r2SCAN predicts that TaNbN2 (Pmm2) (2 + 2 superlattice) has an electronic DOS in a window of about ±0.4 eV centered on the Fermi energy of 0.122 states/eV per atom.
HSE06 gives ordered Mg0.5Zn0.5SnSb2 (I-4) (superlattice with a 3 + 3 repeat) an average volume per atom of 33 A^3/atom.
PBEsol gives Hf2CoNi (Amm2) an average volume per atom of 15 A^3/atom.
r2SCAN+rVV10 gives TiS2 (P63/mmc) (remark: doubtful: it includes the strain energy of another functional's geometry) a ΔHf of -1.4 eV atom⁻¹. As measured, TiS2 (P-3m1) has a formation enthalpy of -407 kJ/mol (powder, thermochemical tables of Kubaschewski et al.).
HSE12s predicts that CsLaCdS3 (Cmcm) has a calculated band gap of 3.7 eV.
PET-OMat-S (machine-learned potential) gives ordered Hf0.5Zr0.5B2 (P6/mmm) (superlattice with a 2 + 2 repeat) a ΔHf of -1.0 eV atom⁻¹.
r2SCAN gives NiZnGa (P42/mmc) an electronic DOS in a window of about ±0.4 eV centered on the Fermi energy of 0.357 states/eV per atom.
PBEsol gives Hf4In (Immm) an electronic DOS in a window of about ±0.4 eV centered on the Fermi energy of 1.037 states/eV per atom.